Simulation summary

| Crystal | Space group | System | Method | Remark | Highest zone-center phonon frequency [cm-1] | measured |
|---|---|---|---|---|---|---|
| orthorhombic lanthanum tantalate | - | (100) in-plane biaxial strain of +1.5% | HSE06 | without LO-TO splitting | 837 | unstrained LaTaO4 (P21/c): highest zone-centre phonon = 832 cm⁻¹ (polycrystal, 97.5% dense, infrared reflectivity fit) |
| hafnium germanate (HfGeO<sub>4</sub>) | P-42<sub>1</sub>m, tetragonal | - | r²SCAN | without LO-TO splitting | 828 | - |
| GaAl<sub>2</sub>P<sub>3</sub> | C222<sub>1</sub>, orthorhombic | - | r²SCAN | without LO-TO splitting | 454 | - |
| TiGaN2 | R3m | - | r²SCAN | without LO-TO splitting | 690 | - |
| Hg<sub>4</sub>ZnSe<sub>2</sub>Te<sub>3</sub> | Imm2, orthorhombic | sheared by +4.5% between the [001] and [010] axes | r²SCAN | without LO-TO splitting | 180 | - |
| K<sub>2</sub>HfTeO<sub>6</sub> | Fm-3m, cubic | - | PBEsol | without LO-TO splitting | 838 | - |
| Rb<sub>4</sub>I<sub>3</sub>BrF<sub>4</sub> | Amm2, orthorhombic | uniaxial ε_[001] = +1.5%, ε<sub>⊥</sub> = 0 | PBEsol | without LO-TO splitting | 263 | - |
| Ti2Au | I4/mmm | - | LDA | without LO-TO splitting | 314 | - |
| TiCu2Co2 | I4/mmm | - | r²SCAN | without LO-TO splitting | 268 | - |
| Sb3ScSe2S2Te2 | Cm | - | PET-OMat-S+D3(BJ) (machine-learned potential) | without LO-TO splitting | 262 | - |
| B2 PdCu | - | at 12 gigapascals | HSE06 | without LO-TO splitting | 238 | - |
| Cs<sub>2</sub>SeI<sub>4</sub> | I4/mmm, tetragonal | (001) in-plane biaxial strain of +1.2% | r2SCAN+D3(BJ) | without LO-TO splitting | 137 | - |